Computed values

PET-OMAD-S (machine-learned potential) gives 4H-SiC [No. 186] ([0001] axis strained uniaxially by +3%) a ΔE vs. the undeformed cell of 14.36 meV atom⁻¹ and a stress along the uniaxial loading direction (positive for tension) of 14.49 GPa.

SevenNet-0 (machine-learned potential) predicts that Nb2WCN2 [No. 156] ([0001] axis strained uniaxially by +0.8%) has a ΔE vs. the undeformed cell of 0.991 meV atom⁻¹ and a stress along the uniaxial loading direction (positive for tension) of 3.583 GPa.

DFT (PBE) gives AuCo9In2 [No. 65] (P = 6 GPa) an atomic volume of 12.6 Å^3/atom.

Experiment gives Ba2ZrTiO6 (alloy, Pm-3m) a band gap of 3.3 eV (diffuse reflectance). PBE+U gives Ba2ZrTiO6 [No. 99] (initial space group P4mm) a calculated electronic band gap of 2.62 eV.